Simulation summary

- Ge7Si5Sn2 (space group #8), B at the Si position (site 3 of 3), 1 in 10: r²SCAN a-axis length 6.906 Å, b 28.19 Å, c 3.940 Å, avg. dopant–NN distance (4 neighbors) 2.167 Å, change in cell volume per atom -3.046 %
- HfTiSi2 (space group P21/m), As substituting for Si (next to 4 Hf, 2 Si and 3 Ti), 1 in 16: PBE a-axis length 5.145 Å, b 3.728 Å, c 6.748 Å, avg. dopant–NN distance (9 neighbors) 2.680 Å, change in cell volume per atom 0.445 %
- C3Ta4 (space group #160), N at the C position (site 1 of 3), 1 in 12: PBE a-axis length 3.130 Å, c 30.67 Å, avg. dopant–NN distance (6 neighbors) 2.209 Å, change in cell volume per atom -0.323 %
- AlGaN3Y (space group #9), Sn at the Ga position, 25% Sn: PBEsol a-axis length 10.37 Å, b 5.840 Å, c 5.170 Å, avg. dopant–NN distance (4 neighbors) 2.058 Å, change in cell volume per atom 2.509 %
- PdNiGeSi (space group Pmc21): LDA a-axis length 3.416 Å, b 5.906 Å, c 5.379 Å, crystal density 8.135 g/cm³, average nearest-neighbour interatomic distance 2.335 Å, smallest interatomic separation 2.318 Å
- O2Ti (space group #62), Cl at the O position (2-fold site), 1 in 16: PBE a-axis length 6.071 Å, b 3.823 Å, c 8.815 Å, avg. dopant–NN distance (2 neighbors) 2.421 Å, change in cell volume per atom 0.136 %
- α-MoSi2, Sb at the Si position, 1 in 18: PBE a-axis length 3.248 Å, c 7.942 Å, avg. dopant–NN distance (10 neighbors) 2.715 Å, change in cell volume per atom 2.803 %
- WC-type NNb (space group #187), Sn at the Nb position, under +0.75% of biaxial strain in the (0001) plane, 5.56% Sn: PBEsol a-axis length 2.956 Å, c 2.871 Å, avg. dopant–NN distance (6 neighbors) 2.366 Å, change in cell volume per atom 0.813 %
- Ruddlesden-Popper O4Sr2Zr (space group #139): r²SCAN a-axis length 4.123 Å, c 12.78 Å, crystal density 5.051 g/cm³, average nearest-neighbour interatomic distance 2.172 Å, mean nearest-neighbor distance d_NN(Sr) 2.401 Å
- S2Ta, two-dimensional structure: PBEsol a-axis length 3.297 Å, average nearest-neighbour interatomic distance 2.459 Å, distance between the outermost atomic planes 3.115 Å, average distance between Ta and its 6 nearest neighbours 2.459 Å
- Al4B24CN27 (space group #1): rVV10 a-axis length 8.499 Å, b 8.564 Å, c 8.576 Å
- Al2CoNi2Ti (space group #38): PBEsol a-axis length 2.839 Å, b 4.153 Å, c 12.29 Å
- AuCu3-type Ga3Lu: r²SCAN a-axis length 4.170 Å, crystal density 8.796 g/cm³, average nearest-neighbour interatomic distance 2.949 Å, smallest interatomic separation 2.949 Å; vs experiment: a = 4.19 Å (cubic AuCu3-type, powder X-ray diffraction)
- ordered PbZr0.5Ti0.5O3 (space group #99), Bi at the Pb position (site 2 of 2), 1 in 8: PBEsol a-axis length 4.006 Å, c 8.330 Å, avg. dopant–NN distance (4 neighbors) 2.282 Å, change in cell volume per atom -0.402 %
- ZrTiS3Se (space group P3m1), As substituting for Se, 1 in 4: r²SCAN+D3(BJ) a-axis length 3.555 Å, c 11.63 Å, avg. dopant–NN distance (3 neighbors) 2.705 Å, change in cell volume per atom -1.450 %
- CsCl-type CdSr: PBE a-axis length 4.068 Å, crystal density 4.934 g/cm³, average nearest-neighbour interatomic distance 3.523 Å, average distance between Sr and its 8 nearest neighbours 3.523 Å; vs experiment: a = 4.011 Å (CsCl type)
- PtNiSi2 (space group Pmn21): PBE a-axis length 3.523 Å, b 5.397 Å, c 5.842 Å
- Ag, Fe at a substitutional site, 3.7% Fe: PBE a-axis length 4.139 Å, avg. dopant–NN distance (12 neighbors) 2.893 Å, change in cell volume per atom -0.640 %
- NZr (space group #194): PBEsol a-axis length 3.165 Å, c 5.441 Å
- Pb3Sn2S5 (space group C2/m), Sb substituting for S (site 1 of 3), 1 in 15: r²SCAN (remark: doubtful: the cells may differ in a second way, such as a distortion that only some of them made, so their differences needn't come from the stated change) a-axis length 13.97 Å, b 4.198 Å, c 10.27 Å, avg. dopant–NN distance (6 neighbors) 3.041 Å, change in cell volume per atom 1.642 %
- Ba2Ge (space group #62), Sr at the Ba position (4-fold site), 12.5% Sr: r²SCAN a-axis length 8.506 Å, b 5.395 Å, c 10.01 Å, avg. dopant–NN distance (4 neighbors) 3.283 Å, change in cell volume per atom -1.623 %
- Au3Cu5Sn8 (space group #10): r²SCAN (remark: doubtful: the k-mesh, or the interpolation on it, may be too coarse) a-axis length 5.210 Å, b 4.186 Å, c 14.79 Å, cell angle beta (conventional cell) 90.38 °
- WMoSe4, sheet: PBEsol a-axis length 3.267 Å, b 5.660 Å, average nearest-neighbour interatomic distance 2.517 Å, distance between the outermost atomic planes 3.338 Å, average distance between W and its 6 nearest neighbours 2.520 Å
- InSb: PBE a-axis length 6.637 Å, crystal density 5.375 g/cm³, average nearest-neighbour interatomic distance 2.874 Å, average distance between Sb and its 4 nearest neighbours 2.874 Å; vs experiment: a = 6.48 Å (cubic), density = 5780 kg/m³ (zincblende, 298 K)
- AlSb (space group F-43m): PBEsol a-axis length 6.168 Å; vs experiment: a = 6.135 Å (zinc blende)
- AlO3Sc perovskite, Ga at the Sc position, 1 in 8: PBEsol a-axis length 5.194 Å, b 7.212 Å, c 4.932 Å, avg. dopant–NN distance (8 neighbors) 2.291 Å, change in cell volume per atom -0.424 %
- ordered Si0.5Ge0.125Sn0.375 (space group #3), Bi at the Si position (site 1 of 3), 25% Bi: r²SCAN a-axis length 6.209 Å, b 5.851 Å, c 6.234 Å, avg. dopant–NN distance (4 neighbors) 2.798 Å, change in cell volume per atom 10.54 %
- C15b Ni5Zr, vanadium at the Zr position, 1 in 4: PBE a-axis length 6.655 Å, avg. dopant–NN distance (16 neighbors) 2.733 Å, change in cell volume per atom -2.225 %
- Fe3NV (space group #123): PBEsol (remark: doubtful) a-axis length 3.667 Å, c 3.830 Å, crystal density 7.498 g/cm³, average nearest-neighbour interatomic distance 2.001 Å, average distance between Fe and its 2 nearest neighbours 2.086 Å
- As3GaIn2 (space group #119), P at the As position (next to 2 Ga and 2 In), 1 in 15: PBEsol a-axis length 4.185 Å, c 17.90 Å, avg. dopant–NN distance (4 neighbors) 2.483 Å, change in cell volume per atom -0.785 %
- damiaoite (In2Pt): PBEsol a-axis length 6.375 Å, crystal density 10.89 g/cm³, average nearest-neighbour interatomic distance 2.761 Å, smallest interatomic separation 2.761 Å; vs experiment: a = 6.36 Å (CaF2 type), density = 10.94 g/cm³ (damiaoite, given as specific gravity)
- Ta2W2Mo (space group I4mm), under +3% of biaxial strain in the (001) plane: PBE a-axis length 3.319 Å, c 15.79 Å